Formula	Symmetry	Case	Theory	Remark	Result	experiment
YRuIrGa₂ intermetallic	No. 119	-	HSE06	-	volume 17.8 Å³ per atom	-
B1 zirconium(III) nitride	-	-	PET-MAD-S 1.6 (machine-learned potential)	-	volume 12.2 Å³ per atom	volume = 11.99 Å³/atom (diffraction)
RbKTl₂BrCl₃	No. 6	-	GGA-PBEsol	-	⟨ε_∞⟩ 3.312; long-wavelength refractive index n_∞ averaged over polarisation directions 1.820	-
rubidium strontium cadmium sulfide Rb₂SrCd₂S₄	No. 12	-	r²SCAN+D3(BJ)-ATM	doubtful: it includes the strain energy of another functional's geometry	formation enthalpy -1.45 eV per atom	-
antiperovskite Gd₃AlC	-	biaxially strained by -3.6% in the (001) plane, cell otherwise fixed	SevenNet-0 (machine-learned potential)	-	lowest ω_opt(Γ) (< 0 if imaginary) 46.98 cm⁻¹	-
SnSi₅C₆	No. 156	-	r²SCAN+D3(BJ)	without LO-TO splitting	highest-frequency Γ mode without LO–TO splitting 955 cm⁻¹	-
cesium potassium aluminum hydride Cs₂KAlH₆	No. 225	-	GGA-PBEsol	-	formation enthalpy -0.29 eV per atom	-
In₄N₂PSb	No. 156	lattice fixed to that of In₄N₂PAs	r²SCAN	-	lowest ω_opt(Γ) (< 0 if imaginary) 16.45 cm⁻¹	-
carborundum	No. 24	under 10 GPa pressure	GGA-PBEsol	-	lowest ω_opt(Γ) (< 0 if imaginary) 211.9 cm⁻¹	-
tungsten tantalum nitride W₄TaN₅	No. 187	-	r²SCAN	doubtful	phonon resistivity ρ_ph perpendicular to c at T = 300 K 75.25 micro-ohm cm; c-axis resistivity due to electron-phonon scattering at 300 K 94.05 micro-ohm cm; total EPC strength λ 2.665; electronic mean free path ℓ at 300 K 1.269 nm	-
La3ZnIn2	P4/mmm	+0.75% biaxial strain in the (001) plane	PET-MAD-S 1.6 (machine-learned potential)	-	strain energy E_s 0.155 meV atom⁻¹; average in-plane normal stress (+ tensile, − compressive) 0.117 GPa	-
La₃Y intermetallic	No. 221	-	GGA-PBEsol	-	formation enthalpy 0.01 eV per atom	-
Ta4Nb5	P-3m1	-	TM	-	D(E) averaged from about 0.2 eV below to about 0.2 eV above E_F 1.418 states/eV per atom	-
PtNi₅ intermetallic	No. 187	biaxially strained by +1.5% in the (0001) plane, cell otherwise fixed	HSEsol	-	net magnetization 0.96 μ_B/atom	-
rubidium silver iridium chloride Rb₂AgIrCl₆	No. 164	-	GGA-PBEsol	without LO-TO splitting	highest-frequency Γ mode without LO–TO splitting 318 cm⁻¹	-
magnesium cadmium mercury selenide MgCd₂HgSe₄	No. 121	+2.4% (001) biaxial strain	HSE06	-	volume 28.8 Å³ per atom	-